First-principles data

When Ag2PdO2 (space group Immm) is calculated with r2SCAN, the a-axis lattice constant is 3.014 Å, the lattice parameter b is 4.556 Å, the c lattice constant is 9.936 Å, the calculated density is 8.620 g/cm³, the average nearest-neighbour interatomic distance is 2.140 Å and the smallest interatomic separation is 2.047 Å. Experimentally, Ag2PdO2 (Immm) has a = 3.008, b = 4.555, c = 9.898 Å (diffraction, on the paper's own axes).
We ran PBE on NiAl (space group R-3m) and found that its a-axis lattice constant is 4.091 Å, its c lattice constant is 5.007 Å, its calculated density is 5.879 g/cm³, its average nearest-neighbour interatomic distance is 2.504 Å and its mean bond length at the Ni site for 8-fold coordination is 2.505 Å. In the lab, NiAl (B2, Pm-3m) shows a density of 5.9 g/cm³ (approximate).
When monoclinic ZrVS4 (zirconium vanadium sulfide) (space group Pc, #7) is calculated with MACE-MPA-0 (machine-learned potential), the elastic Debye temperature θD is 337.9 K.
When a (1 1 0) slab of orthorhombic NiCuZn2 intermetallic (space group Pmmm, #47) (8.4 Å thick film) is calculated with r2SCAN, the electron work function is 4.81 eV.
When half-Heusler HfNiSi is calculated with rSCAN (remark: doubtful: it includes the strain energy of another functional's geometry), the ΔEf is -0.86 eV/atom.
We ran SCAN on trigonal Na2 O3 Te1 (space group P-3, #147) and found that its reciprocal of the direction-averaged inverse hole effective mass is 2.733 m₀.
When a Si-for-Ge substitution (site 8 of 9) in monoclinic ordered Sn0.1Ge0.9 (space group Cm, #8) (1-in-27 replacement) is calculated with PBE (remark: doubtful: it includes the strain energy of another functional's geometry), the ΔE_sub is 0.12 eV.
We ran PBEsol on a (1 0 0) slab of tetragonal KLaHf2O6 (potassium lanthanum hafnium oxide) (space group I-42m, #121) (5.7 Å thick film) and found that its surface formation energy is 1.05 J/m².
We ran PBE0+D3(BJ)-ATM on a (11-20) slab of rhombohedral Li4AgCuSb2 (lithium silver copper antimonide) (space group R3m, #160) (11.5 Å thick film) and found that its calculated band gap is 1.25 eV.
When TiZrPTe2 (space group R3m) is calculated with MACE-MPA-0 (machine-learned potential) (remark: doubtful: it includes the strain energy of another functional's geometry), the ΔEf is -1.02 eV/atom.
When an ultrathin sheet of monoclinic Ta2PdS6 (tantalum palladium sulfide) (space group C2/m, #12) (1 ML) is calculated with PBE, the electron work function is 5.60 eV.
When a neutral N vacancy (site 3 of 4) in Ge3N4 (space group P31c) (28-atom cell, N-rich) is calculated with PBEsol, the formation enthalpy is 2.67 eV.
When pyrite-type PtP2 is calculated with PBE, the calculated largest Eg near the Fermi energy is 1.244 eV and the calculated energy gap between occupied and unoccupied states is 1.244 eV.
When the (010) surface of Ta2WMo (space group Immm) (9.2 Å film) is calculated with r2SCAN, the electronic density of states near the Fermi level (within about 0.2 eV) is 0.689 states/eV per atom.
We ran PBEsol on tetragonal Hf1 O4 Si1 (space group I41/amd, #141) and found that its a-axis lattice constant is 6.581 Å, its c lattice constant is 5.965 Å, its calculated density is 6.956 g/cm³, its average nearest-neighbour interatomic distance is 1.711 Å and its mean bond length at the Hf site for 8-fold coordination is 2.184 Å. In experiments on it, a = 6.572, c = 5.963 Å (zircon-type tetragonal, earlier structure determination) and the density is 6.97 g/cm³ (zircon type (hafnon), synthetic).
We ran PBEsol on W (space group Im-3m) and found that its cell volume per atom is 15.7 Å3/atom. In experiments on it, the volume is 15.85 Å³/atom (298 K, diffraction).
We ran optB88-vdW on a neutral H interstitial defect in trigonal TaWMoP3 (tantalum tungsten molybdenum phosphide) (space group P3m1, #156) (24 atoms/cell) and found that its electronic density of states near the Fermi level (within about 0.4 eV) is 0.404 states/eV per atom.
When a neutral H interstitial in hcp Ru (space group P63/mmc) (36-atom cell) is calculated with PBEsol, the electronic density of states near the Fermi level (within about 0.4 eV) is 0.747 states/eV per atom.
When monoclinic Bi2 Sb4 Te9 (space group Cm, #8) is calculated with MACE-MPA-0+D3(BJ) (machine-learned potential), the Voigt–Reuss–Hill shear modulus is 17.81 GPa, the aggregate Young's modulus Y (VRH) is 46.23 GPa and the Voigt-Reuss-Hill Poisson ratio ν_VRH is 0.298.
We ran PBEsol on monoclinic LiSc2NbO6 (lithium scandium niobium oxide) (space group Pm, #6) and found that its calculated density is 3.507 g/cm³, its average nearest-neighbour interatomic distance is 1.950 Å, its a-axis lattice constant is 5.358 Å, its lattice parameter b is 3.421 Å, its c lattice constant is 7.753 Å and its interaxial angle β in the conventional cell is 107.8 degrees.
When a (1 0 0) slab of orthorhombic CuGaS2 (copper gallium sulfide) (space group Pmn21, #31) (7.5 Å thick film) is calculated with r2SCAN+D3(BJ)-ATM, the surface formation energy is 0.52 J/m².
When a (0001) slab of 4H diamond (C) (space group P63/mmc, #194) (8.3 Å thick hydrogen-passivated film) is calculated with r2SCAN, the excess energy per unit surface area vs. the bulk and free H2 molecules is -1.009 J/m².
When a (0 0 1) slab of orthorhombic NbPt2 intermetallic (space group Immm, #71) (8.5 Å thick film) is calculated with PET-OMAD-S (machine-learned potential), the surface formation energy is 2.17 J/m².
We ran PET-OMat-S (machine-learned potential) on a Ga-for-Si substitution (site 2 of 3) in trigonal C4 Nb1 Si3 (space group P3m1, #156) (1-in-12 replacement) and found that its ΔE_sub is 1.36 eV.